DFT results

Task: estimate the DFT-PBEsol result for a substitutional Cu impurity at the Zn site (next to 4 S) in Zn$_{3}$MgS$_{3}$Se (space group R3m) (substitution level 1/12) (remark: doubtful: the moment doesn't fit the electron count, so bands are partly filled on this k-mesh).
Answer: calculated widest DOS gap near the Fermi level E$_{F}$ 1.548 eV and calculated ε(lowest unoccupied) − ε(highest occupied) 0.000 eV

Task: estimate the HSE06@PBE result for ZnZrI6 (space group R3).
Answer: calculated widest DOS gap near the Fermi level E$_{F}$ 2.483 eV and calculated ε(lowest unoccupied) − ε(highest occupied) 2.483 eV

Task: estimate the PBE0 result for Zn substituting for Al (site 2 of 3) in GaAlN2 (space group P3m1) (8.33% Zn).
Answer: calculated widest DOS gap near the Fermi level E$_{F}$ 3.519 eV, calculated ε(lowest unoccupied) − ε(highest occupied) 0.000 eV, net spin magnetisation per cell 1 Bohr magnetons and maximum local spin moment 0.236 Bohr magnetons

Task: estimate the DFT-r2SCAN result for GeSi$_{9}$ (space group R3m).
Answer: calculated widest DOS gap near the Fermi level E$_{F}$ 0.732 eV and calculated ε(lowest unoccupied) − ε(highest occupied) 0.732 eV

Task: estimate the GFN1-xTB (tight binding) result for a substitutional Cr impurity at the Mo site (next to 6 Se) in Mo$_{2}$SSe$_{3}$ (space group P3m1) (12.5% Cr-doped) (remark: doubtful: it relaxed to a cell whose proportions differ from the given one's by over 8%).
Answer: calculated widest DOS gap near the Fermi level E$_{F}$ 0.588 eV and calculated ε(lowest unoccupied) − ε(highest occupied) 0.588 eV

Q: What does DFT-r2SCAN give for a substitutional Cd impurity at the In site (site 1 of 2) in defect chalcopyrite In$_{2}$ZnSe$_{4}$ (10% Cd-doped, under +0.75% (001) epitaxial strain)?
A: The calculated widest DOS gap near the Fermi level E$_{F}$ is 1.506 eV and the calculated ε(lowest unoccupied) − ε(highest occupied) is 0.000 eV.
Experiment gives undoped In2ZnSe4 (I-4) a band gap of 1.82 eV.

Task: estimate the SCAN result for alpha-AlCaF$_{5}$.
Answer: calculated widest DOS gap near the Fermi level E$_{F}$ 7.810 eV and calculated ε(lowest unoccupied) − ε(highest occupied) 7.810 eV

Q: What does DFT-PBEsol give for C substituting for N (site 1 of 2) in β-Si3N4 (space group P63/m) (1 in 24)?
A: The calculated widest DOS gap near the Fermi level E$_{F}$ is 2.790 eV and the calculated ε(lowest unoccupied) − ε(highest occupied) is 0.707 eV.
Measurements on undoped Si3N4 (amorphous) find a band gap of 5.0 eV (stoichiometric).

Task: estimate the GFN1-xTB (tight binding) result for B$_{3}$P$_{2}$As (space group I$\bar{4}$m2).
Answer: calculated widest DOS gap near the Fermi level E$_{F}$ 1.749 eV and calculated ε(lowest unoccupied) − ε(highest occupied) 1.749 eV

Task: estimate the mBJ result for TiSiO$_{4}$ (space group Cmmm).
Answer: calculated widest DOS gap near the Fermi level E$_{F}$ 2.173 eV and calculated ε(lowest unoccupied) − ε(highest occupied) 2.173 eV

Task: estimate the DFT-HSE06 result for Al$_{6}$GaAs$_{7}$ (space group Cm).
Answer: calculated widest DOS gap near the Fermi level E$_{F}$ 2.046 eV and calculated ε(lowest unoccupied) − ε(highest occupied) 2.046 eV

Task: estimate the DFT-r2SCAN result for beta-Y2Si2O7 (space group C2/m).
Answer: calculated widest DOS gap near the Fermi level E$_{F}$ 5.454 eV and calculated ε(lowest unoccupied) − ε(highest occupied) 5.454 eV

Task: estimate the DFT-HSE06 result for WMo3Se2Te6 (space group Pm).
Answer: calculated widest DOS gap near the Fermi level E$_{F}$ 1.194 eV and calculated ε(lowest unoccupied) − ε(highest occupied) 1.194 eV

Task: estimate the LDA+U result for a neutral Zn antisite on the Mg site in ZnMgO$_{2}$ (space group R3m) (biaxially strained by +3% in the (0001) plane ({111} in cubic notation), cell of 28 atoms).
Answer: calculated widest DOS gap near the Fermi level E$_{F}$ 1.666 eV and calculated ε(lowest unoccupied) − ε(highest occupied) 1.666 eV
When Mg0.5Zn0.5O (alloy) is measured, the band gap is 4.5 eV (film).

Q: What does revPBE give for a substitutional Cl impurity at the S site in HfSSe (space group P2$_{1}$/m) (substitution level 1/8)?
A: The calculated widest DOS gap near the Fermi level E$_{F}$ is 0.847 eV and the calculated ε(lowest unoccupied) − ε(highest occupied) is 0.000 eV.

Task: estimate the DFT-PBE result for a substitutional Hf impurity at the Y site in Al$_{2}$YLaO$_{6}$ (space group R32) (substitution level 1/4).
Answer: calculated widest DOS gap near the Fermi level E$_{F}$ 4.357 eV and calculated ε(lowest unoccupied) − ε(highest occupied) 0.000 eV

Q: What does DFT-r2SCAN give for neutral F at an interstitial site in BN (space group P$\bar{6}$m2) (36-atom supercell)?
A: The calculated widest DOS gap near the Fermi level E$_{F}$ is 4.773 eV and the calculated ε(lowest unoccupied) − ε(highest occupied) is 0.000 eV.
Experiment gives undoped BN (P-6m2) an optical gap of 6.04 eV (deep-UV cryogenic micro-photoluminescence of the exciton).

Task: estimate the HSEsol result for a substitutional Cl impurity at the S site in CrNaS$_{2}$ (space group R$\bar{3}$m) ((0001)-oriented, in-plane biaxial strain of -3%, 1 of 14 sites doped).
Answer: calculated widest DOS gap near the Fermi level E$_{F}$ 1.738 eV, calculated ε(lowest unoccupied) − ε(highest occupied) 0.000 eV, net spin magnetisation per cell 22 Bohr magnetons and maximum local spin moment 3.270 Bohr magnetons

Q: What does DFT-HSE06 give for a neutral S antisite on the Se site (site 1 of 3) in ZrSSe (space group P3m1) (36-atom supercell)?
A: The calculated widest DOS gap near the Fermi level E$_{F}$ is 1.024 eV and the calculated ε(lowest unoccupied) − ε(highest occupied) is 1.024 eV.
In the lab, ZrSSe (P-3m1) shows a band gap of 1.46 eV (single crystal, n-type, approximate).

Q: What does PBEsol0 give for a neutral In vacancy in AlInCdO$_{4}$ (space group R3m) (28-atom supercell)?
A: The calculated widest DOS gap near the Fermi level E$_{F}$ is 1.195 eV, the calculated ε(lowest unoccupied) − ε(highest occupied) is 0.966 eV, the net spin magnetisation per cell is 3 Bohr magnetons and the maximum local spin moment is 0.555 Bohr magnetons.

Task: estimate the HSE06@PBE result for a neutral Si interstitial in Mg4GeSiO8 (space group P3m1) (28-atom cell).
Answer: calculated widest DOS gap near the Fermi level E$_{F}$ 2.405 eV and calculated ε(lowest unoccupied) − ε(highest occupied) 1.749 eV

Task: estimate the DFT-HSE06 result for a neutral P vacancy in Al$_{2}$NP (space group R3m) (28-atom supercell) (remark: doubtful).
Answer: calculated widest DOS gap near the Fermi level E$_{F}$ 0.595 eV

Task: estimate the DFT-HSE06 result for a neutral Y vacancy in Al$_{2}$ScYN$_{4}$ (space group P2/m) (32-atom supercell) (remark: doubtful: the moment doesn't fit the electron count, so bands are partly filled on this k-mesh).
Answer: calculated widest DOS gap near the Fermi level E$_{F}$ 1.571 eV, calculated ε(lowest unoccupied) − ε(highest occupied) 0.000 eV, net spin magnetisation per cell 2.498 Bohr magnetons and maximum local spin moment 0.283 Bohr magnetons

Task: estimate the DFT-PBEsol result for InGaAlN3 (space group P3m1).
Answer: calculated widest DOS gap near the Fermi level E$_{F}$ 0.499 eV and calculated ε(lowest unoccupied) − ε(highest occupied) 0.499 eV

Task: estimate the PBE0@PBE result for a neutral S vacancy (next to 4 Zn) in Zn$_{2}$MgS$_{3}$ (space group R3m) (24-atom supercell).
Answer: calculated widest DOS gap near the Fermi level E$_{F}$ 3.066 eV and calculated ε(lowest unoccupied) − ε(highest occupied) 3.066 eV

Task: estimate the r2SCAN+rVV10 result for a neutral Te antisite on the Se site (site 1 of 2) in WSeTe (space group P$\bar{6}$m2) (36-atom supercell).
Answer: calculated widest DOS gap near the Fermi level E$_{F}$ 0.663 eV and calculated ε(lowest unoccupied) − ε(highest occupied) 0.663 eV

Task: estimate the PW91 result for a neutral Sn-on-Mg antisite in a sheet of Mg2SnBr6 (27-atom cell).
Answer: calculated widest DOS gap near the Fermi level E$_{F}$ 2.743 eV and calculated ε(lowest unoccupied) − ε(highest occupied) 2.743 eV

Task: estimate the HSE06@PBE result for In2S3 (space group R-3c) (remark: doubtful).
Answer: calculated widest DOS gap near the Fermi level E$_{F}$ 1.532 eV and calculated ε(lowest unoccupied) − ε(highest occupied) 1.532 eV
As measured, In2S3 (β, I41/amd) has a band gap of 2.0 eV (direct).

Task: estimate the DFT-PBEsol result for Zn$_{5}$CdS$_{3}$Se$_{3}$ (space group P3m1).
Answer: calculated widest DOS gap near the Fermi level E$_{F}$ 0.751 eV and calculated ε(lowest unoccupied) − ε(highest occupied) 0.751 eV

Task: estimate the B3LYP result for a neutral As antisite on the Sb site in Al$_{2}$AsSb (space group R3m) (28-atom supercell).
Answer: calculated widest DOS gap near the Fermi level E$_{F}$ 1.929 eV and calculated ε(lowest unoccupied) − ε(highest occupied) 1.929 eV

Q: What does DFT-PBEsol give for Be$_{2}$SiGeAs$_{4}$ (space group I$\bar{4}$)?
A: The calculated widest DOS gap near the Fermi level E$_{F}$ is 0.510 eV and the calculated ε(lowest unoccupied) − ε(highest occupied) is 0.510 eV.

Q: What does r2SCAN+rVV10 give for MoMnO$_{4}$ (space group P2/c) (remark: not the ground state; doubtful: the moment doesn't fit the electron count, so bands are partly filled on this k-mesh)?
A: The calculated widest DOS gap near the Fermi level E$_{F}$ is 0.302 eV and the calculated ε(lowest unoccupied) − ε(highest occupied) is 0.000 eV.